1. (001) diamond-cubic Ge surface, slab thickness 8.5 Å, H-passivated: PBE+D3(BJ) electron affinity 3.59 eV
2. (100) Al2As3Ga surface (space group Imm2, No. 44), slab thickness = 10.2 Å: DFT-LDA electron affinity 4.46 eV
3. GaAlN2 (space group P3m1), under +2% of biaxial strain in the (0001) plane: PBE0 theoretical largest spacing between adjacent energy levels near the Fermi level 4.424 eV, theoretical HOMO-LUMO gap 4.424 eV
4. ordered PbSe0.8Te0.2 (space group C2/m, No. 12): GGA-PBE (remark: doubtful: it includes the strain energy of another functional's geometry) formation enthalpy -0.52 eV/atom
5. (110) anatase-type O2Zr surface, slab thickness = 5.7 Å: DFT-LDA ionization potential (IP) 6.99 eV
6. (11-20) COTi2 surface (space group R-3m, No. 166), slab thickness = 6.0 Å: MACE-MPA-0 (machine-learned potential) E_surf 2.67 J/m^2
7. Ag2BaS2 (space group C2/m, No. 12), arsenic incorporated on the sulfur sublattice, 12.5% As doping, -3% biaxial strain in the (10-10) plane: GGA-PBEsol lattice parameter along the a axis 7.723 Å, lattice constant b 4.185 Å, cell parameter along the c axis 6.933 Å, mean distance between the dopant and its 4 nearest neighbours 2.569 Å, ΔV/V (per-atom volumes) 0.791 %
8. GeHfN8Si4 (space group Pm, No. 6): GFN1-xTB (tight binding) mean atomic volume 12.3 Å³/atom
9. Mg3H2Cl4, (100) film, about 7 Å thick (on the ordered crystal's own axes), with F for the outermost Cl: GGA-PBEsol ionization potential (IP) 6.64 eV
10. CdCl2-type I2Ni (space group R-3m, No. 166): rev-vdW-DF2 (remark: not the ground state) largest atomic spin magnetic moment 1.198 Bohr magnetons [lab value: ordered moment 1.6 μB (for Ni, at 4.2 K)]
11. (11-20) AlGaO3 surface (space group R3c, No. 161), slab thickness = 9.8 Å: GGA-PBEsol ionization potential (IP) 7.11 eV
12. PtS2Se2Sn (space group P3m1, No. 156), bismuth incorporated on the selenium sublattice (site 1 of 2), 1 of 8 replaced: rev-vdW-DF2 lattice parameter along the a axis 3.680 Å, cell parameter along the c axis 11.67 Å, mean distance between the dopant and its 3 nearest neighbours 3.070 Å, ΔV/V (per-atom volumes) 1.615 %
13. AgAuCuSn (space group P3m1), (11-20) surface, 6.3 Å film: PET-OMAD-S (machine-learned potential) E_surf 0.84 J/m^2
14. (111) alpha-AuTi3 surface, slab thickness = 13.9 Å: r²SCAN work function φ 4.34 eV
15. Cd2HfO6Sn (space group Cm, No. 8): revPBE mean atomic volume 14.7 Å³/atom
16. (110) MoSi2-type AlAu2 surface, slab thickness = 9.4 Å: DFT-LDA mean density of states in a window of roughly ±0.2 eV centred on E_F 0.255 states/eV per atom
17. CdZn5O6 (space group P3m1), Ni substituting for Zn (site 1 of 5), 1 in 15: HSE (remark: doubtful: the moment doesn't fit the electron count, so bands are partly filled on this k-mesh) theoretical largest spacing between adjacent energy levels near the Fermi level 1.609 eV, theoretical HOMO-LUMO gap 0.000 eV, total spin magnetic moment of the cell 2.222 Bohr magnetons, largest atomic spin magnetic moment 1.733 Bohr magnetons
18. (10-11) Al2Si2Sr surface (space group P-3m1, No. 164), slab thickness = 6.5 Å: r²SCAN theoretical min. direct gap 0.530 eV
19. Al3SiSnY2 (space group Cm, No. 8): GGA-PBEsol lattice parameter along the a axis 10.39 Å, lattice constant b 4.107 Å, cell parameter along the c axis 6.797 Å, volumetric mass density 4.711 g/cm³, ⟨d_NN⟩ 2.729 Å, lattice angle β of the conventional cell 99.80 deg
20. half-Heusler PtSbY, zirconium incorporated on the yttrium sublattice, 1 of 8 replaced: PW91 theoretical largest spacing between adjacent energy levels near the Fermi level 0.282 eV, theoretical HOMO-LUMO gap 0.000 eV [lab value: undoped PtSbY (F-43m): band gap 0.16 eV (high-temperature resistivity)]
21. (11-20) ordered Mg0.5Zn0.5O surface (space group P3m1, No. 156), slab thickness = 8.2 Å: GGA-PBE theoretical min. direct gap 2.148 eV [lab value: Mg0.5Zn0.5O (alloy, P63mc): band gap 4.5 eV (film)]
22. (100) Al4CuPt surface (space group I422, No. 97), slab thickness = 12.3 Å: EAM (force field) E_surf 1.25 J/m^2
23. CoNiAl2 (space group P4/mmm): GGA-PBEsol longitudinal wave velocity of the polycrystalline aggregate 6.651 km/s, shear sound speed (polycrystalline) 3.411 km/s, θ_D from elastic constants 503.5 K
24. (110) C2VZr surface (space group P4/mmm, No. 123), slab thickness = 6.7 Å: PET-OMat-S (machine-learned potential) E_surf 1.07 J/m^2